First-principles data

Nb$_{2}$VMn$_{3}$Al$_{6}$ (Imm2) / HISS / volume: 13 Å³ per atom
Na$_{4}$Br$_{3}$F (Pm-3m) / SCAN+rVV10 / volume: 23 Å³ per atom
Cu2HgPbS4 (I-42m), +2% biaxial strain in the (001) plane / r²SCAN / volume: 22 Å³ per atom
TaAgGe$_{2}$ (P4/nmm) / PET-OMat-S (machine-learned potential) / volume: 17 Å³ per atom
CsRbGeCl$_{4}$ (I4mm), uniaxially strained by -1% along [110] / TPSSh / volume: 33 Å³ per atom
V3TaN (Pm-3m) / HISS+SOC / volume: 13 Å³ per atom
TiNb$_{2}$Mo$_{3}$ (Cmmm) / mBEEF / volume: 16 Å³ per atom
Mg$_{2}$Y (P6/mmm) / HISS / volume: 27 Å³ per atom [experiment: Mg2Y (P63/mmc): volume = 25.65 Å³/atom (diffraction)]
Lu$_{2}$Sn (P6$_{3}$/mmc) / HSE / volume: 26 Å³ per atom
Mg$_{3}$ZnSTe$_{3}$ (R3m) / HSE / volume: 30 Å³ per atom
ZrNbIn (I4mm) / mBEEF / volume: 21 Å³ per atom
ZrPtRuZn (F-43m) / PET-OMat-S (machine-learned potential) / volume: 16 Å³ per atom
SrPdCuZn (R3m) / vdW-DF3-opt2 / volume: 21 Å³ per atom
NbFe$_{5}$ (F-43m), P = 6 GPa / r2SCAN+rVV10 / volume: 12 Å³ per atom
Mg$_{7}$CdO$_{8}$ (Cmmm) / PET-OMAD-S (machine-learned potential) / volume: 10 Å³ per atom
La$_{2}$NiZnB (P4/mmm) / r²SCAN / volume: 22 Å³ per atom
HfTaNbCu (F-43m) / rSCAN / volume: 17 Å³ per atom
InScO$_{2}$ (R-3m) / optB86b-vdW / volume: 15 Å³ per atom
PtSi$_{2}$ (Pnnm) / r²SCAN / volume: 16 Å³ per atom
ScInN$_{2}$ (P3m1), uniaxially strained by -4.5% along [1-100] / DFT-LDA / volume: 14 Å³ per atom
β-beryllia, +2.4% equibiaxial strain in (100) / Tersoff (force field) / volume: 8 Å³ per atom [experiment: unstrained BeO (P42/mnm): volume = 6.97 Å³/atom (diffraction)]
Pt$_{3}$Ni$_{2}$Au (P4/mmm) / MS0 (remark: doubtful) / volume: 14 Å³ per atom
MnZnSi (P4/nmm) / HSE (remark: not the ground state; doubtful: the cell isn't fully relaxed) / volume: 16 Å³ per atom
BaMg$_{3}$Te$_{4}$ (P4/mmm) / r2SCAN+D4 / volume: 31 Å³ per atom
In$_{2}$SbP (P-4m2) / WC / volume: 30 Å³ per atom
Zr$_{5}$Hg (P4/mmm) / GGA-PBEsol / volume: 22 Å³ per atom
Ti$_{2}$GaAl$_{3}$ (Cmmm) / GGA-PBEsol / volume: 15 Å³ per atom
barium nitride hydride (Ba$_{2}$NH) (P-3m1) / vdW-DF-cx / volume: 22 Å³ per atom [experiment: Ba2NH (R-3m): volume = 23.97 Å³/atom (293 K, diffraction)]
Cd5ZnSSe5 (R3), +0.5% biaxial strain in the (0001) plane / PET-OMAD-S (machine-learned potential) / volume: 27 Å³ per atom
AlBAs$_{2}$ (P-4m2), uniaxially strained by +0.8% along [001] / PET-OMat-S (machine-learned potential) / volume: 19 Å³ per atom
B1 barium monoxide, P = 4 GPa / rigid-ion Morse (force field) / volume: 20 Å³ per atom
Rb2AuBi (Cmcm) / r2SCAN+SOC / volume: 40 Å³ per atom